Calculated properties

- tetragonal Pd₂CuSn (P4/mmm, tetragonal), Sn-site Pb, on 1 of 8 sublattice sites: r²SCAN lattice parameter along the a axis 4.036 Å, c-axis lattice parameter 3.801 Å, average nearest-neighbor distance at the 12-coordinate dopant site 2.837 Å, ΔV/V (per-atom volumes) 0.739 %
- orthorhombic La₃Pt₂NiZnSn₂ (Amm2, orthorhombic): r²SCAN lattice parameter along the a axis 4.139 Å, b lattice parameter 13.07 Å, c-axis lattice parameter 7.529 Å, crystallographic density Dx 9.523 g/cc, average distance from each atom to its closest neighbor 2.869 Å, shortest interatomic distance 2.692 Å
- monoclinic Si₅C₇ (Pm, monoclinic), Si-site Al (site 5 of 5), on 1 of 20 sublattice sites: r²SCAN lattice parameter along the a axis 5.321 Å, b lattice parameter 3.017 Å, c-axis lattice parameter 7.479 Å, average nearest-neighbor distance at the 3-coordinate dopant site 1.937 Å, ΔV/V (per-atom volumes) 0.307 %
- orthorhombic MgZnS₂ (Pna2₁, orthorhombic), S-site O (site 2 of 2), on 1 of 16 sublattice sites: PBEsol lattice parameter along the a axis 6.645 Å, b lattice parameter 7.730 Å, c-axis lattice parameter 6.273 Å, average nearest-neighbor distance at the 4-coordinate dopant site 2.041 Å, ΔV/V (per-atom volumes) -3.492 %
- rhombohedral SnGe₃ (R3m, rhombohedral), Ge-site P (next to 4 Ge), with 8.33% phosphorus: r²SCAN lattice parameter along the a axis 4.199 Å, c-axis lattice parameter 20.33 Å, average nearest-neighbor distance at the 4-coordinate dopant site 2.499 Å, ΔV/V (per-atom volumes) 0.101 %
- Cd4ZnSe2Te3 (C2): r²SCAN lattice parameter along the a axis 6.299 Å, b lattice parameter 31.48 Å, c-axis lattice parameter 4.454 Å
- Re3CdGe2 (P6/mmm): r²SCAN lattice parameter along the a axis 5.467 Å, c-axis lattice parameter 4.144 Å, crystallographic density Dx 12.64 g/cc, average distance from each atom to its closest neighbor 2.626 Å, Re–neighbour distance averaged over the 10 closest atoms 2.682 Å
- rhombohedral SrHfP₂ (R3m, rhombohedral), P-site Te (6-fold site), on 1 of 14 sublattice sites: r²SCAN lattice parameter along the a axis 3.910 Å, c-axis lattice parameter 21.30 Å, average nearest-neighbor distance at the 6-coordinate dopant site 3.026 Å, ΔV/V (per-atom volumes) 2.118 %
- rhombohedral Hg₃ZnSeTe₃ (R3m, rhombohedral): r²SCAN lattice parameter along the a axis 4.501 Å, c-axis lattice parameter 44.18 Å
- tetragonal TaPd₆Te (P4/mmm, tetragonal), Pd-site Cu (next to 8 Pd and 4 Ta), on 1 of 24 sublattice sites: r²SCAN lattice parameter along the a axis 3.970 Å, c-axis lattice parameter 8.179 Å, average nearest-neighbor distance at the 12-coordinate dopant site 2.716 Å, ΔV/V (per-atom volumes) -0.252 %
- hexagonal Zr₅Pb₃Te (P6₃/mcm, hexagonal): r²SCAN lattice parameter along the a axis 8.847 Å, c-axis lattice parameter 6.182 Å
- monoclinic InAl₅As₅Sb (Pm, monoclinic): r²SCAN lattice parameter along the a axis 5.812 Å, b lattice parameter 4.120 Å, c-axis lattice parameter 12.38 Å
- layered antiperovskite Li₇O₂Br₃ (I4/mmm, tetragonal): HSE06 lattice parameter along the a axis 3.921 Å, c-axis lattice parameter 21.69 Å [lab value: a = 4.035, c = 21.61 Å (diffraction)]
- AuCuIn (I4mm), Zn substituting for Cu, 1 in 9: r²SCAN lattice parameter along the a axis 3.481 Å, c-axis lattice parameter 8.531 Å, average nearest-neighbor distance at the 10-coordinate dopant site 2.843 Å, ΔV/V (per-atom volumes) 1.075 %
- 4H-SnS₂, Sn-site Cr, on 1 of 8 sublattice sites: r2SCAN+rVV10 lattice parameter along the a axis 3.656 Å, c-axis lattice parameter 11.48 Å, average nearest-neighbor distance at the 6-coordinate dopant site 2.432 Å, ΔV/V (per-atom volumes) -4.100 %
- trigonal RbCrS₂O₈ (P-3, trigonal), S-site Te, on 1 of 6 sublattice sites: HSE06 lattice parameter along the a axis 4.909 Å, c-axis lattice parameter 8.659 Å, average nearest-neighbor distance at the 4-coordinate dopant site 1.801 Å, ΔV/V (per-atom volumes) 4.546 %
- tetragonal Ba₃SiO₅ (I4/mcm, tetragonal), Si-site Li, on 1 of 4 sublattice sites: r²SCAN lattice parameter along the a axis 7.222 Å, c-axis lattice parameter 11.59 Å, average nearest-neighbor distance at the 4-coordinate dopant site 1.859 Å, ΔV/V (per-atom volumes) 0.619 %
- Mg6MnGa2 (P-62m): r²SCAN (remark: not the ground state) lattice parameter along the a axis 8.081 Å, c-axis lattice parameter 3.138 Å, crystallographic density Dx 3.183 g/cc, average distance from each atom to its closest neighbor 2.894 Å, shortest interatomic distance 2.856 Å
- orthorhombic TaAu₅ (Amm2, orthorhombic): r²SCAN lattice parameter along the a axis 4.826 Å, b lattice parameter 2.832 Å, c-axis lattice parameter 15.32 Å
- trigonal Li₂BaMnV₂O₈ (P-3, trigonal): r²SCAN lattice parameter along the a axis 5.254 Å, c-axis lattice parameter 7.236 Å [lab value: a = 5.289, c = 7.303 Å (293 K, diffraction)]
- orthorhombic TaNbMo₂S₈ (Pmm2, orthorhombic): rVV10 lattice parameter along the a axis 3.297 Å, b lattice parameter 12.12 Å, c-axis lattice parameter 5.720 Å
- LaPdIn4Ga2 (P4/mmm): r²SCAN lattice parameter along the a axis 4.598 Å, c-axis lattice parameter 8.612 Å
- WC-type MoN: r²SCAN lattice parameter along the a axis 2.861 Å, c-axis lattice parameter 2.842 Å [lab value: a = 2.87, c = 2.81 Å (Bh)]
- trigonal BaBePH (P3m1, trigonal): HSE06 lattice parameter along the a axis 4.006 Å, c-axis lattice parameter 4.944 Å, crystallographic density Dx 4.310 g/cc, average distance from each atom to its closest neighbor 1.921 Å, shortest interatomic distance 1.451 Å
- orthorhombic AlSiP₃ (Pnma, orthorhombic), P-site Sb (2-fold site), on 1 of 24 sublattice sites: HSE06 lattice parameter along the a axis 5.898 Å, b lattice parameter 9.921 Å, c-axis lattice parameter 6.117 Å, average nearest-neighbor distance at the 2-coordinate dopant site 2.515 Å, ΔV/V (per-atom volumes) 1.556 %
- Hg5S2Te3 (F222), Bi substituting for Te (site 1 of 2), 1 in 9: r²SCAN lattice parameter along the a axis 6.302 Å, b lattice parameter 6.287 Å, c-axis lattice parameter 31.94 Å, average nearest-neighbor distance at the 4-coordinate dopant site 2.817 Å, ΔV/V (per-atom volumes) 0.395 %
- CsKCdPb (Ama2), In substituting for Pb, 1 in 8: r²SCAN lattice parameter along the a axis 6.840 Å, b lattice parameter 8.905 Å, c-axis lattice parameter 11.51 Å, average nearest-neighbor distance at the 2-coordinate dopant site 2.821 Å, ΔV/V (per-atom volumes) 0.003 %
- tetragonal Mg₂SnSiP₄ (I-4, tetragonal): HSE06 lattice parameter along the a axis 5.796 Å, c-axis lattice parameter 10.87 Å
- hexagonal In₃AlO₆ (P-6m2, hexagonal), O-site P (next to 4 In), on 1 of 18 sublattice sites: r²SCAN lattice parameter along the a axis 3.335 Å, c-axis lattice parameter 13.43 Å, average nearest-neighbor distance at the 4-coordinate dopant site 2.673 Å, ΔV/V (per-atom volumes) 6.009 %
- tetragonal Sc₂CuSe₄ (I4₁/amd, tetragonal): r²SCAN lattice parameter along the a axis 7.692 Å, c-axis lattice parameter 10.90 Å
- Zr2AgS4 (I41/amd): r²SCAN lattice parameter along the a axis 7.583 Å, c-axis lattice parameter 10.72 Å
- cubic K₂ScRuO₆ (Fm-3m, cubic), Sc-site Lu, on 1 of 4 sublattice sites: r²SCAN lattice parameter along the a axis 7.995 Å, average nearest-neighbor distance at the 6-coordinate dopant site 2.142 Å, ΔV/V (per-atom volumes) 1.615 %